Simulation summary

- aluminium monotelluride, two-dimensional crystal: GGA-PBEsol electron affinity 3.2 eV
- monoclinic Ag2Al (space group Cm, #8), (010)-oriented surface, 8.7 Å film: HSE (remark: doubtful: it includes the strain energy of another functional's geometry) surface energy σ 1.0 J m-2
- monoclinic Zn4Sb3PI4 (space group Cm, #8): r2SCAN+D3(BJ) (remark: doubtful: it includes the strain energy of another functional's geometry) enthalpy of mixing ΔH_mix from the Cmcm end members ZnSbI and ZnPI 0.871 meV/atom
- cubic MgCd3Te4 (space group P-43m, #215): HSE volume 35 Å3/atom
- orthorhombic Sr2Pt3NiAl4 (space group C222, #21), hafnium dopant on a strontium site, 1 in 6: BEEF-vdW electronic DOS in a window of about ±0.4 eV centered on the Fermi energy 0.574 states/eV per atom
- stannite Cu2HgSiTe4, palladium dopant on a silicon site, 1 in 4: HSE (remark: doubtful: it includes the strain energy of another functional's geometry) energy of substitution 1.1 eV
- rhombohedral zinc monoxide (space group R3m, #160): HSE length of lattice vector a 3.243 angstrom, unit-cell parameter c 23.59 angstrom, ρ 5.660 g/cm3, mean nearest-neighbor separation 1.978 angstrom, shortest interatomic distance 1.977 angstrom [observed: ZnO (wurtzite, P63mc): density = 5.7 g/cm³ (300 K)]
- Ga2TeSe (space group Pnma): HISS+SOC theoretical band gap 1.6 eV [observed: GaTe0.5Se0.5 (alloy, monoclinic, C2/m): band gap = 1.8 eV (nanostructure, photoluminescence)]